Calculated properties

Calculations on GePbSSe(100) in Pmn2$_1$ (6.0 Å thick film) with revPBE (remark: doubtful: the cell's symmetry or starting geometry may have kept it from a lower structure) yield a calculated E$_g$ (direct) of 0.890 eV.
Calculations on InAlS3 in P63/mmc with HSE06@PBE yield a calculated E$_g$ (direct) of 2.378 eV.
Calculations on AlAsGaSb(11$\bar{2}$0) in R3m (6.3 Å thick film) with HSEsol yield a calculated E$_g$ (direct) of 0.826 eV.
Calculations on Bi$_2$Li$_2$SSe$_3$(100) in Imm2 (11.2 Å thick film) with DFT (LDA) yield a calculated E$_g$ (direct) of 0.694 eV.
Measurements on GeSe (Pnma) find a smallest direct gap of 1.52 eV (nanostructure, 4 layers, diffuse reflectance). With PBE+rVV10L, we obtain for a sheet of α-GeSe in Pnma (3 layers) a calculated E$_g$ (direct) of 0.875 eV.
With HSE06@PBE, we obtain for AlGa$_3$Sb$_4$ in Cm a calculated E$_g$ (direct) of 0.873 eV.
Calculations on AsGa$_3$P$_2$(11$\bar{2}$0) in P3m1 (5.8 Å thick film) with HSE06@PBE yield a calculated E$_g$ (direct) of 1.242 eV.
Calculations on AlIn$_2$Sb$_3$(11$\bar{2}$0) in P3m1 (9.1 Å thick film) with HSE06@PBE yield a calculated E$_g$ (direct) of 1.576 eV.
With r2SCAN+rVV10, we obtain for an isolated sheet of Bi$_2$S$_3$Sb$_2$Te$_3$ in Cm (2L) a calculated E$_g$ (direct) of 0.621 eV.
Experimentally, bulk HgSe (F-43m) has a band gap of 0.0 eV (zero-gap material). With DFT-HSE06, we obtain for the (110) surface of zinc-blende HgSe in F-43m (6.6 Å film) a calculated E$_g$ (direct) of 1.390 eV.
With HSE06@PBE, we obtain for Li$_3$PS$_4$(100) in I$\bar{4}$2m (5.6 Å thick film) a calculated E$_g$ (direct) of 3.820 eV.
Experimentally, MgO2Zn (alloy, P63mc) has a band gap of 4.5 eV (film). With PBE+D3, we obtain for MgO$_2$Zn(11$\bar{2}$0) in P3m1 (9.8 Å thick film) a calculated E$_g$ (direct) of 2.113 eV.